DFT results

CaPbTe2 [No. 123] was studied in PET-MAD-S 1.6 (machine-learned potential), where its lowest q = 0 optical phonon frequency ν_opt (minus sign if imaginary) equals 33.82 1/cm.

Within r2SCAN+rVV10, CrAsS2 [No. 12] (using the CrSbS2 cell parameters) is found to have a total magnetic moment per atom of 0.0 μB/atom.

Within revTPSS, palladium disulfide (PdS2) [No. 58] is found to have a DOS within ~0.2 eV of EF of 0.544 states/eV per atom.

Within CHGNet 0.3.0 (machine-learned potential), La3B2C2N2 [No. 12] (biaxially strained by +0.5% in the (100) plane) is found to have a cell volume per atom of 16 A^3/atom.

potassium lutetium sulfide (KLuS2) [No. 166] was studied in GGA-PBEsol, where its calculated density equals 4.824 g/cm3, its average nearest-neighbor distance equals 2.794 Å, its a equals 3.909 Å, its unit-cell parameter c equals 21.71 Å and its ⟨d⟩ from the Lu site to its 6 NNs equals 2.682 Å. In experiments on it, a = 3.947, c = 21.79 Å (α-NaFeO2 type, X-ray diffraction).

CuCd2GaTe4 [No. 31] was studied in M11, where its calculated min. direct gap equals 5.706 eV and its 50th-percentile optical transition energy equals 9.560 eV.

Within rev-vdW-DF2, Hf3NbS8 [No. 166] is found to have a formation energy from the elements of -1.6 eV atom⁻¹.

Ta2TiWCo8 [P-4m2] was studied in GGA-PBEsol, where its DOS within ~0.4 eV of EF equals 1.461 states/eV per atom, its spin polarization near EF equals -9.08 % and its highest spin moment of any atom equals 0.305 μB.

ZnTiBr6 [No. 225] was studied in GGA-PBEsol (remark: without LO-TO splitting), where its highest Γ-point phonon frequency equals 230 1/cm.

Within rev-vdW-DF2, fluorite-type PtSn2 (applied [110]–[001] shear of +2.25%) is found to have a DOS within ~0.2 eV of EF of 0.378 states/eV per atom, a mean carrier speed at the Fermi energy of 8.671 10⁵ m/s, an energy relative to the unstrained structure of 1.045 meV per atom and a σ_shear of 0.576 GPa.

Within vdW-DF2, AlBNP [No. 12] (at p = 5 GPa) is found to have a cell volume per atom of 13 A^3/atom.

C3H5AuClN [No. 11] (at p = 2 GPa) was studied in r2SCAN+D3(BJ) (remark: doubtful), where its unit-cell parameter c equals 9.840 Å. When C3H5AuClN (P21/m) is measured, a = 4.463, b = 6.301, c = 10.063 Å (single crystal, 203 K, single-crystal X-ray diffraction, on the paper's own axes).

Within GGA-PBEsol, Rb2AgAuH6 [I4/mmm] is found to have an a of 5.813 Å, a unit-cell parameter c of 8.934 Å, a calculated density of 5.301 g/cm3 and an average nearest-neighbor distance of 1.935 Å.

TlHF2 [No. 166] was studied in r²SCAN (remark: without LO-TO splitting), where its highest Γ-point phonon frequency equals 1379 1/cm.

LiZrIrSn [No. 215] was studied in LDA, where its DOS within ~0.4 eV of EF equals 0.528 states/eV per atom.

C20H10N2 [No. 2] was studied in r2SCAN+D3(BJ) (remark: without LO-TO splitting), where its highest Γ-point phonon frequency equals 3215 1/cm.

Ag2CoSiTe4 [No. 121] (biaxially strained by +1.6% in the (001) plane) was studied in r²SCAN, where its a equals 6.131 Å, its unit-cell parameter c equals 12.59 Å, its calculated density equals 5.705 g/cm3, its average nearest-neighbor distance equals 2.624 Å, its shortest Si–X distance (X in the first shell) equals 2.566 Å and its first-shell Si bond distance (max.) equals 2.566 Å.

SeO2 [P42/mbc] (+4.5% shear strain between [110] and [001]) was studied in r2SCAN+D3(BJ), where its 50th-percentile optical transition energy equals 7.220 eV, its energy relative to the unstrained structure equals 0.747 meV per atom and its σ_shear equals 0.401 GPa.

stannite CZGSe [No. 121] (+1% strain applied along the [110] axis) was studied in r²SCAN, where its average transverse strain equals -0.301 %.

Zn5CdGeO8 [No. 71] was studied in ωB97X, where its strong optical absorption onset E_onset at 10 μm⁻¹ equals 9.004 eV, its R(589 nm) equals 6.870 %, its optical constant n at 589 nm equals 1.710, its imaginary refractive index (589 nm) equals 0.000, its optical constant n at 193 nm equals 1.834 and its imaginary refractive index (193 nm) equals 0.000.

Within GGA-PBEsol, HfSn3O8 [Cmmm] (-0.75% biaxial strain in the (100) plane) is found to have a calculated min. direct gap of 1.945 eV.

Within MS0, Ge2SnSiP4 [No. 82] is found to have a DOS within ~0.2 eV of EF of 0.338 states/eV per atom.

LiRhS2 [No. 166] was studied in GW (G₀W₀@r2SCAN), where its calculated energy gap equals 1.7 eV.

Within HSE, W2Nb3Ni [No. 47] is found to have a calculated energy gap of 0.0 eV.